{"compound": "Ti-Nb compound TiNb₄", "space_group": "R3̄m, rhombohedral", "method": "PET-OMat-S (machine-learned potential)", "elastic constant C44 [GPa]": 28.25, "VRH Poisson's ratio": 0.435, "polycrystalline longitudinal sound velocity [km s⁻¹]": 4.823, "polycrystalline transverse sound velocity [km s⁻¹]": 1.636, "Debye temperature from elastic constants [K]": 211.2}
{"compound": "PdCuMg2", "space_group": "P4/mmm", "method": "PBEsol", "elastic constant C44 [GPa]": 64.34, "VRH Poisson's ratio": 0.333, "polycrystalline longitudinal sound velocity [km s⁻¹]": 4.796, "polycrystalline transverse sound velocity [km s⁻¹]": 2.400, "Debye temperature from elastic constants [K]": 322.6}
{"compound": "Sr-Mg-Ag-Zn compound SrMgAg₂Zn₂", "space_group": "P3̄m1, trigonal", "method": "PET-OMAD-S (machine-learned potential)", "elastic constant C44 [GPa]": 19.39, "VRH Poisson's ratio": 0.298, "polycrystalline longitudinal sound velocity [km s⁻¹]": 3.724, "polycrystalline transverse sound velocity [km s⁻¹]": 1.996, "Debye temperature from elastic constants [K]": 240.5}
{"compound": "In4Ga3Sb7", "space_group": "R3m", "method": "PBEsol", "elastic constant C44 [GPa]": 20.95, "VRH Poisson's ratio": 0.285, "empirically predicted hardness HV [GPa]": 3.448, "polycrystalline longitudinal sound velocity [km s⁻¹]": 3.672, "polycrystalline transverse sound velocity [km s⁻¹]": 2.014, "Debye temperature from elastic constants [K]": 210.5}
{"compound": "InSiTe₃", "space_group": "R3̄, rhombohedral", "method": "LDA", "elastic constant C44 [GPa]": 8.69, "frequency of the highest optical mode at Γ in the computed cell [cm-1]": 484.1, "VRH Poisson's ratio": 0.269}
{"compound": "ScBSe₃", "space_group": "R3̄c, rhombohedral", "method": "PET-MAD-S 1.6 (machine-learned potential)", "elastic constant C44 [GPa]": 31.78, "VRH Poisson's ratio": 0.279, "polycrystalline longitudinal sound velocity [km s⁻¹]": 4.945, "polycrystalline transverse sound velocity [km s⁻¹]": 2.737, "Debye temperature from elastic constants [K]": 321.6}
{"compound": "Cd₂HgSeTe₂", "space_group": "P3m1, trigonal", "method": "Stillinger-Weber (force field)", "elastic constant C44 [GPa]": 18.31, "VRH Poisson's ratio": 0.307, "polycrystalline longitudinal sound velocity [km s⁻¹]": 3.317, "polycrystalline transverse sound velocity [km s⁻¹]": 1.752, "Debye temperature from elastic constants [K]": 184.1}
{"compound": "CuIn₃Sb₂Te₂", "space_group": "P4̄m2, tetragonal", "method": "PBEsol", "elastic constant C44 [GPa]": 26.65, "VRH Poisson's ratio": 0.311, "polycrystalline longitudinal sound velocity [km s⁻¹]": 3.522, "polycrystalline transverse sound velocity [km s⁻¹]": 1.845, "Debye temperature from elastic constants [K]": 193.3}
{"compound": "Hg₄SSe₂Te", "space_group": "R3m, rhombohedral", "method": "Stillinger-Weber (force field)", "elastic constant C44 [GPa]": 16.49, "VRH Poisson's ratio": 0.348, "polycrystalline longitudinal sound velocity [km s⁻¹]": 3.013, "polycrystalline transverse sound velocity [km s⁻¹]": 1.454, "Debye temperature from elastic constants [K]": 159.2}
{"compound": "Ir3Si2", "space_group": "P-3m1", "method": "PET-OMAD-S (machine-learned potential)", "elastic constant C44 [GPa]": 117.4, "VRH Poisson's ratio": 0.325, "polycrystalline longitudinal sound velocity [km s⁻¹]": 4.972, "polycrystalline transverse sound velocity [km s⁻¹]": 2.530, "Debye temperature from elastic constants [K]": 350.1}
{"compound": "Mg-Cu-Ga compound Mg₄CuGa", "space_group": "I422, tetragonal", "method": "PET-OMat-S (machine-learned potential)", "elastic constant C44 [GPa]": 27.35, "VRH Poisson's ratio": 0.338, "polycrystalline longitudinal sound velocity [km s⁻¹]": 4.871, "polycrystalline transverse sound velocity [km s⁻¹]": 2.410, "Debye temperature from elastic constants [K]": 300.6}
{"compound": "TiNbCN", "space_group": "P4mm", "method": "MACE-MPA-0 (machine-learned potential)", "elastic constant C44 [GPa]": 121.9, "VRH Poisson's ratio": 0.274, "polycrystalline longitudinal sound velocity [km s⁻¹]": 8.648, "polycrystalline transverse sound velocity [km s⁻¹]": 4.826, "Debye temperature from elastic constants [K]": 729.2, "experiment": "TiNbCN (alloy, Fm-3m): Poisson's ratio = 0.22 (sound velocity)"}
{"compound": "LaIrGe₂Si", "space_group": "I4mm, tetragonal", "method": "MACE-MPA-0 (machine-learned potential)", "elastic constant C44 [GPa]": 58.58, "VRH Poisson's ratio": 0.298, "polycrystalline longitudinal sound velocity [km s⁻¹]": 4.638, "polycrystalline transverse sound velocity [km s⁻¹]": 2.490, "Debye temperature from elastic constants [K]": 307.7}
{"compound": "cadmium zinc sulfide Cd₆ZnS₇", "space_group": "R3m, rhombohedral", "method": "Stillinger-Weber (force field)", "elastic constant C44 [GPa]": 37.47, "VRH Poisson's ratio": 0.243, "polycrystalline longitudinal sound velocity [km s⁻¹]": 5.048, "polycrystalline transverse sound velocity [km s⁻¹]": 2.942, "Debye temperature from elastic constants [K]": 336.7}
{"compound": "HfAu6Ga", "space_group": "P4/mmm", "method": "PET-OMat-S (machine-learned potential)", "remark": "doubtful: it relaxed to a cell whose proportions differ from the given one's by over 8%", "elastic constant C44 [GPa]": 25.53, "VRH Poisson's ratio": 0.460, "polycrystalline longitudinal sound velocity [km s⁻¹]": 2.775, "polycrystalline transverse sound velocity [km s⁻¹]": 0.759, "Debye temperature from elastic constants [K]": 97.78}
{"compound": "tin zinc selenide SnZnSe₂", "space_group": "R3m, rhombohedral", "method": "PET-OMat-S+D3(BJ) (machine-learned potential)", "elastic constant C44 [GPa]": 9.51, "VRH Poisson's ratio": 0.267}